Calculations on CrZrN2 [Pnma] with PBEsol+DMFT at 600 K, paramagnetic yield a DMFT instantaneous local magnetic moment of 2.515 Bohr magnetons, a DMFT persistent local moment of 1.81 Bohr magnetons and a band gap of the paramagnetic state from DMFT of 0.0 eV.

Calculations on GaRuO4 [P21/c] with PBEsol+DMFT at 600 K, paramagnetic yield a DMFT instantaneous local magnetic moment of 2.591 Bohr magnetons, a DMFT persistent local moment of 2.24 Bohr magnetons and a band gap of the paramagnetic state from DMFT of 0.3 eV.

With r²SCAN+DMFT at 600 K, paramagnetic, we obtain for strontium titanium oxide (Sr<sub>5</sub>Ti<sub>5</sub>O<sub>13</sub>) [No. 2] a DMFT instantaneous local magnetic moment of 1.375 Bohr magnetons, a DMFT persistent local moment of 0.67 Bohr magnetons and a band gap of the paramagnetic state from DMFT of 0.0 eV.

With r²SCAN+DMFT at 600 K, paramagnetic, we obtain for Ba4Ir2O9 [P-3m1] a DMFT instantaneous local magnetic moment of 1.736 Bohr magnetons, a DMFT persistent local moment of 1.05 Bohr magnetons and a band gap of the paramagnetic state from DMFT of 0.0 eV.

Calculations on LiBa2ZnFeN3 [Cc] with PBEsol+DMFT at 600 K, paramagnetic yield a DMFT instantaneous local magnetic moment of 3.679 Bohr magnetons, a DMFT persistent local moment of 3.57 Bohr magnetons and a band gap of the paramagnetic state from DMFT of 0.8 eV.

With PBEsol+DMFT at 600 K, paramagnetic, we obtain for barium copper iridium oxide (Ba<sub>2</sub>CuIrO<sub>6</sub>) [No. 87] a DMFT instantaneous local magnetic moment of 0.948 Bohr magnetons, a DMFT persistent local moment of 0.83 Bohr magnetons and a band gap of the paramagnetic state from DMFT of 0.0 eV.

Calculations on sodium manganese vanadium oxide (NaMn<sub>3</sub>V<sub>4</sub>O<sub>12</sub>) [No. 204] with PBEsol+DMFT at 600 K, paramagnetic yield a DMFT instantaneous local magnetic moment of 4.038 Bohr magnetons, a DMFT persistent local moment of 3.96 Bohr magnetons and a band gap of the paramagnetic state from DMFT of 0.0 eV.

With r²SCAN+DMFT at 600 K, paramagnetic, we obtain for cubic perovskite BaMoO<sub>3</sub> a DMFT instantaneous local magnetic moment of 1.814 Bohr magnetons, a DMFT persistent local moment of 0.63 Bohr magnetons and a band gap of the paramagnetic state from DMFT of 0.0 eV.

With r²SCAN+DMFT at 600 K, paramagnetic, we obtain for strontium ruthenium oxide (Sr<sub>3</sub>Ru<sub>2</sub>O<sub>7</sub>) [No. 139] a DMFT instantaneous local magnetic moment of 1.816 Bohr magnetons, a DMFT persistent local moment of 1.17 Bohr magnetons and a band gap of the paramagnetic state from DMFT of 0.0 eV.

Calculations on bismuth nickel oxide (BiNiO<sub>3</sub>) [No. 14] with PBEsol+DMFT at 600 K, paramagnetic yield a DMFT instantaneous local magnetic moment of 1.769 Bohr magnetons, a DMFT persistent local moment of 1.64 Bohr magnetons and a band gap of the paramagnetic state from DMFT of 0.6 eV. In the lab, BiNiO3 (triclinic distorted perovskite, P-1) shows a band gap of 1.1 eV (powder, soft X-ray emission and absorption).

With r²SCAN+DMFT at 600 K, paramagnetic, we obtain for lithium calcium nickel nitride (Li<sub>3</sub>Ca<sub>2</sub>Ni<sub>3</sub>N<sub>3</sub>) [No. 189] a DMFT instantaneous local magnetic moment of 0.971 Bohr magnetons and a band gap of the paramagnetic state from DMFT of 0.0 eV.

Calculations on Gd2Ti2O7 [Fd-3m] with r²SCAN+DMFT at 600 K with a fixed double counting, paramagnetic yield a DMFT instantaneous local magnetic moment of 1.168 Bohr magnetons and a DMFT persistent local moment of 0.00 Bohr magnetons.

Calculations on trirutile Ta<sub>2</sub>VO<sub>6</sub> with PBEsol+DMFT at 600 K, paramagnetic yield a DMFT instantaneous local magnetic moment of 2.996 Bohr magnetons, a DMFT persistent local moment of 2.90 Bohr magnetons and a band gap of the paramagnetic state from DMFT of 2.2 eV.

With PBEsol+DMFT at 600 K, paramagnetic, we obtain for Sr2IrNbO6 [C2/m] a DMFT instantaneous local magnetic moment of 1.41 Bohr magnetons, a DMFT persistent local moment of 0.04 Bohr magnetons and a band gap of the paramagnetic state from DMFT of 1.6 eV.

Calculations on strontium rhenium oxide (SrReO<sub>4</sub>) [No. 88] with r²SCAN+DMFT at 600 K, paramagnetic yield a DMFT instantaneous local magnetic moment of 1.644 Bohr magnetons and a DMFT persistent local moment of 0.74 Bohr magnetons.

Calculations on perovskite SrCrO<sub>3</sub> with r²SCAN+DMFT at 600 K, paramagnetic yield a DMFT instantaneous local magnetic moment of 2.248 Bohr magnetons, a DMFT persistent local moment of 1.66 Bohr magnetons and a band gap of the paramagnetic state from DMFT of 0.0 eV.